Computed values

Cu$_3$O$_2$(O$_2$) [P$\bar{1}$, triclinic]; r²SCAN+U+rVV10; calculated least direct gap: 1.23 eV
defect chalcopyrite cobalt thiogallate; HSE06; calculated least direct gap: 3.25 eV; calculated band gap with spin-orbit coupling: 3.09 eV
BiMg$_3$Al$_5$Te$_9$ [P1, triclinic]; HSE06; calculated least direct gap: 2.53 eV; calculated band gap with spin-orbit coupling: 2.23 eV
Sr2P2Se6 [P21/c]; HSE06; calculated least direct gap: 3.23 eV; calculated band gap with spin-orbit coupling: 3.21 eV; density: 4.29 g/cm³; energy above competing phases: -137 meV/atom
Ba$_2$CdO$_3$ [Immm, orthorhombic]; HSE06; calculated least direct gap: 1.79 eV; calculated band gap with spin-orbit coupling: 1.78 eV
Li3Ga2N3 [P3m1]; HSE06; calculated least direct gap: 2.46 eV; calculated band gap with spin-orbit coupling: 2.45 eV; density: 4.24 g/cm³; energy above competing phases: 79 meV/atom
Mg$_2$Ti$_3$O$_8$ [P6$_3$mc, hexagonal]; HSE06; calculated least direct gap: 4.51 eV
MgZn4Se5 [Imm2]; HSEsol; calculated least direct gap: 2.29 eV; density: 5.12 g/cm³; energy above competing phases: 31 meV/atom
YCuSe$_2$ [P3m1, trigonal]; HSE06; calculated least direct gap: 2.50 eV
TaO(AsO4) [Pnma]; HSE06; calculated least direct gap: 4.76 eV; calculated band gap with spin-orbit coupling: 4.70 eV
BeAl$_2$SnN$_4$ [Pmn2$_1$, orthorhombic]; HSEsol; calculated least direct gap: 3.96 eV; density: 4.71 g/cm³; energy above competing phases: 43 meV/atom
Mg$_3$HgS$_2$Cl$_4$ [C2/m, monoclinic]; HSE06; calculated least direct gap: 4.63 eV; density: 3.04 g/cm³; energy above competing phases: 0 meV/atom
Ta$_2$O$_5$ (tantalum pentoxide) [Pnma, orthorhombic]; HSE06; calculated least direct gap: 4.88 eV; vs measured: Ta2O5 (Amm2): band gap 4.0 eV (powder, diffuse reflectance)
MoO$_3$ (molybdenum trioxide) [Pmc2$_1$, orthorhombic]; HSE06; calculated least direct gap: 3.09 eV; vs measured: MoO3 (orthorhombic alpha-MoO3, Pnma): smallest direct gap 3.2 eV (nanostructure, diffuse reflectance spectroscopy)
Li$_6$Hg$_3$Al$_4$SiS$_{14}$ [P3, trigonal]; HSE06; calculated least direct gap: 3.16 eV
Sr6Si2O9Te [Fm-3m]; HSE06; calculated least direct gap: 5.24 eV; calculated band gap with spin-orbit coupling: 5.08 eV; density: 4.28 g/cm³; energy above competing phases: 105 meV/atom